Crystal; Space group; Case; Method; Volume [A^3/atom]; measured
NaInP; P-1; -; DFT (PBEsol); 23.6; -
benzene I (C6H6); -; -; HSE06+D3(BJ); 9.5; volume = 10.30 Å³/atom (150 K, diffraction)
Pt2S2SeTe; P21/m; -; r²SCAN+D3(BJ); 21.2; -
Na2H16SO12; P-1; +0.75% biaxial strain in the (001) plane; HSE06+D3; 8.5; unstrained Na2H16SO12 (P-1): volume = 8.45 Å³/atom (293 K, diffraction)
Hf2Ti2In2AlGa; Pmm2, orthorhombic; -; DFT (PBEsol); 18.2; -
Cs2TlCrF6; Fm-3m, cubic; -; MACE-MPA-0 (machine-learned potential); 21.1; -
KInF3; R-3, rhombohedral; -; r2SCAN meta-GGA; 18.5; -
CH6F6N3Bi; R-3m; -; r²SCAN+D3(BJ); 10.2; -
CuAl2PTe2; I-4m2, tetragonal; -; HSE06 hybrid DFT; 25.0; -
Sn2Cd2Se3Te; C2/m, monoclinic; at 1 GPa; PET-OMat-S+D3(BJ) (machine-learned potential); 25.3; -
Nb2Ga; I4/mmm; -; PET-MAD-S 1.6 (machine-learned potential); 17.3; -
KAg3S2; R-3m, rhombohedral; -; vdW-DF-C09; 22.3; -
TlSe-type InGaSe2; I4/mcm; +2.4% uniaxial strain along [110]; r2SCAN meta-GGA; 26.4; -
Ca4SbBr5; C2/m; -; SevenNet-l3i5 (machine-learned potential); 34.5; -
C5H5N3O; P-1, triclinic; at 6 GPa; rVV10; 7.7; C5H5N3O (P-1) at ambient pressure: volume = 9.62 Å³/atom (122 K, diffraction)
Hf8Co4As3P; Cm, monoclinic; -; DFT (PBEsol); 16.4; -
CaGeSe2O8; R-3m; -; DFT (PBEsol); 13.6; -
FeNiF6; R-3, rhombohedral; -; SevenNet-l3i5 (machine-learned potential); 12.8; -
V5Pd; P4/mmm, tetragonal; (001) in-plane biaxial strain of +1.6%; CHGNet 0.3.0 (machine-learned potential); 14.0; -
BaIrO2; Cmcm, orthorhombic; (010) in-plane biaxial strain of -1%; r2SCAN meta-GGA; 17.0; -
Li2NbVS4; P-6m2, hexagonal; -; r2SCAN meta-GGA; 15.3; -
SrLa2Te2F4; I4/mmm; +1% uniaxial strain along [001]; r2SCAN meta-GGA; 21.3; -
Na2La2SbCl5; I4/mmm, tetragonal; at 2 GPa; rev-vdW-DF2; 31.0; -
tetragonal CaTiO3; I4/mcm, tetragonal; (001) in-plane biaxial strain of -1.5%; DFT (PBEsol); 10.8; unstrained CaTiO3 (I4/mcm): volume = 11.76 Å³/atom (298 K, diffraction)
Pb6SnSSe6; R3m; -; PBEsol0; 27.7; -
Zn2CrS4; Fmm2, orthorhombic; -; rev-vdW-DF2; 21.7; -
Pd4In3Sb; Cmmm, orthorhombic; -; r2SCAN meta-GGA; 19.8; -
AuCu2GaTe4; Fmm2, orthorhombic; -; PET-MAD-S 1.6 (machine-learned potential); 27.3; -
CeCoNiAs2; P4/nmm, tetragonal; -3.6% [110] uniaxial strain; r2SCAN meta-GGA; 15.8; -
CaZn2S3; C2/m; -; HSE06 hybrid DFT; 18.6; -
Pb3CdS4; Pmn2_1, orthorhombic; -; HSE06 hybrid DFT; 25.6; -
FeAuSb4; P2/m, monoclinic; -; BEEF-vdW; 24.0; -